Computed values

GdNaRb2Cl6 [I4/m, No. 87] was studied in r²SCAN+rVV10 (remark: the crystal is unstable), where its energy of hydrolysis to HCl equals 0.18 eV per H₂O.
CdHgBaAs2 [I-4m2, No. 119] was studied in HSE06, where its calculated band gap equals 0.00 eV.
Within r²SCAN+U, VAl2BeO6 [Pna21, No. 33] is found to have a shear modulus of 141 GPa and a Young's modulus of 352 GPa.
MnCoF4 [Cm, No. 8] was studied in r²SCAN+U, where its density equals 4.55 g/cm³.
Within r2SCAN, EuTiN2 [Fd-3m] is found to have an energy of formation of -1.51 eV per atom.
Sr4GeO6 [R-3c, No. 167] was studied in HSE06, where its calculated band gap equals 4.53 eV.
Within r²SCAN+rVV10, FeNbTe2 [Pmna] is found to have an energy of formation of -0.35 eV per atom.
CaV2O5 [Pmmn] was studied in r2SCAN, where its net moment equals 0.00 μB per atom.
RhO2H [R3m, No. 160] (no spin) was studied in r2SCAN, where its volume equals 9.3 Å³ per atom.
Within r2SCAN, TlPb2SbTe4 [Cmmm] is found to have a bulk modulus of 38 GPa.
Within HSE06, AlSO4F [Pnma, No. 62] is found to have an energy of formation of -2.28 eV per atom.
Within r2SCAN, Sn2Mn2Ca5Te3 [I4/mmm, No. 139] is found to have a volume of 29.0 Å³ per atom.
RhCs2H5 [P4/mmm, No. 123] was studied in r2SCAN, where its energy of formation equals -0.28 eV per atom.
V2CN [R-3m, No. 166] was studied in r2SCAN, where its density equals 6.01 g/cm³, its energy above competing phases equals 115 meV/atom, its cohesive energy equals 6.30 eV/atom and its states at Fermi level equals 0.44 per eV per atom.
elpasolite RhNaK2F6 was studied in PBE, where its energy of formation equals -2.38 eV per atom.
Experiment gives InI2 (Pnna) a volume of 42.98 Å³/atom (diffraction). InI2 [P-3m1, No. 164] was studied in r²SCAN+rVV10, where its volume equals 37.2 Å³ per atom.
Within r2SCAN, NaIr(SO4)2 [C2/m] is found to have a density of 4.61 g/cm³, an energy above competing phases of -3 meV/atom and a cohesive energy of 4.45 eV/atom.
Within HSE06, Mn4MgSe5 [I-4, No. 82] is found to have a volume of 25.9 Å³ per atom.
Experiment gives TlInS2 (layered, C2/c) a smallest direct gap of 2.58 eV (10 K, absorption and reflection spectroscopy). TlInS2 [I-4m2] was studied in HSE06, where its calculated least direct gap equals 2.46 eV.
As measured, MoP2 (Cmc21) has a bulk modulus of 238 GPa (equation-of-state fit to compression data). MoP2 [Cmc21, No. 36] was studied in r2SCAN, where its bulk modulus equals 182 GPa.
SnCs2Cl4 [I4/mmm, No. 139] was studied in HSEsol, where its volume equals 37.1 Å³ per atom.
Mo2Cr9Li5O19 [P1, No. 1] was studied in r²SCAN+U, where its largest atomic moment equals 2.44 μB, its magnetisation equals 0.00 T and its lead of parallel spins over the best other order equals -112 meV per magnetic atom.
Within r2SCAN, ThSiO4 [I41/amd] is found to have a net moment of 0.00 μB per atom.
Within r²SCAN+rVV10, Tl2HgSiTe4 [C222] is found to have a bulk modulus of 32 GPa.
Li3BO3 [P21/c] was studied in r²SCAN+rVV10, where its bulk modulus equals 83 GPa.
RuBaKO4 [P4/nmm, No. 129] was studied in r²SCAN+rVV10, where its volume equals 14.7 Å³ per atom.
Al2ZnCo [P4/mmm, No. 123] was studied in r2SCAN, where its density equals 5.54 g/cm³, its energy above competing phases equals 106 meV/atom, its cohesive energy equals 3.57 eV/atom and its states at Fermi level equals 0.34 per eV per atom.
V4NaO5 [Cm, No. 8] was studied in r²SCAN+U, where its volume equals 10.3 Å³ per atom.
Within r2SCAN, FeW3B4 [Pmm2, No. 25] is found to have a net moment of 0.00 μB per atom.
Cu2Te3 [Immm] was studied in r²SCAN+rVV10, where its net moment equals 0.00 μB per atom.
Ru8B7P [Amm2, No. 38] was studied in r2SCAN, where its density equals 9.03 g/cm³, its cohesive energy equals 6.41 eV/atom and its states at Fermi level equals 0.296 per eV per atom.
Experimentally, Be2C (Fm-3m) has a Young's modulus of 314 GPa (antifluorite, 273 K). Within r²SCAN+rVV10, antifluorite Be2C is found to have a shear modulus of 244 GPa and a Young's modulus of 526 GPa.